First-principles data

At the r2SCAN+rVV10 level, ZrTe3 (P21/m) shows a spin polarization of the current (negative for minority spin) of 0.0 %.
According to r2SCAN meta-GGA, GaNi (P6/mmm) has a density ρ of 7.69 g/cm3, an energy above the convex hull of competing phases of -2 meV per atom, an E$_{coh}$ of 4.15 eV atom⁻¹ and a DOS at the Fermi level of 0.36 per eV per atom.
According to rev-vdW-DF2, magnesium indium telluride (P$\bar{4}$2m) has a density ρ of 5.10 g/cm3 and an energy above the convex hull of competing phases of -12 meV per atom. When MgIn2Te4 (β-Cu2HgI4 type, I-42m) is measured, the density is 5.39 g/cm³.
At the DFT (PBEsol) level, ZnCuPt$_2$ (Fm$\bar{3}$m) shows a net magnetization of 0.00 Bohr magnetons per atom.
At the r2SCAN's bands fitted to HSE06's (without spin-orbit coupling) level, ordered ZrSe$_{1.5}$S$_{1.5}$ (Pm) (temperature: 300, bands: hse06, doping: 19) shows an E$_g$ (HSE06) of the input bands (negative values indicate overlap) of 1.12 eV.
At the r2SCAN+rVV10, for the best-conducting or the mean polarisation level, Na$_5$SbF$_4$ (P$\bar{3}$m1) shows a ħω at interband Im ε = 1 (best-conducting or mean polarization) of 1.88 eV and an energy ħω_pl of the lowest plasma resonance (highest-conductivity or mean polarisation) of 1.86 eV.
At the self-consistent phonons (a learned potential corrected by PBEsol, on DFT's structure as the potential relaxed it when warm) level, BaAg$_2$SiTe$_4$ (I$\bar{4}$2m) (temperature: 300) shows a static frequency of the softest superlattice mode at 300 K from SCPH using an interatomic potential corrected to PBEsol of -16 cm⁻¹, a static frequency of the softest cell-doubling phonon at 300 K (SCPH, PBEsol-corrected potential) of 12 cm⁻¹, a static SCPH frequency of the lowest Γ-point optical mode at 300 K with a PBEsol-corrected potential of -16 cm⁻¹, a degree of anharmonicity σ at 300 K from SCPH, as relaxed with a machine-learning potential corrected to PBEsol of 0.40 and a volume per atom at 300 K (SCPH, PBEsol-corrected ML potential) of 30.91 Å³/atom.
At the r2SCAN meta-GGA level, uranium trisilicide (Pm$\bar{3}$m) shows an atomic volume of 16.3 Å³/atom. Experiment gives it a volume of 16.44 Å³/atom (diffraction).
According to optB88-vdW, Mo$_2$WTe$_6$ (R3m) has an atomic volume of 26.3 Å³/atom.
At the r2SCAN meta-GGA level, potassium iodate (Pna2$_1$) shows an ion-clamped dielectric constant of 3.25, a frequency of the lowest Γ-point optical mode of 34 cm⁻¹, a maximum phonon frequency ω$_{max}$ at Γ (with NAC) of 811 cm⁻¹ and a mean wavenumber of the polar vibrational modes of 87 cm⁻¹.
According to r2SCAN meta-GGA, Sc$_2$ZnS$_4$ (Fd$\bar{3}$m) has a density ρ of 3.26 g/cm3, an energy above the convex hull of competing phases of 3 meV per atom and an E$_{coh}$ of 4.90 eV atom⁻¹.
According to r2SCAN meta-GGA, IrRhNi (Imm2) (element: Ni) has an average screening contribution to the Ni 2p3/2 shift of -0.48 eV.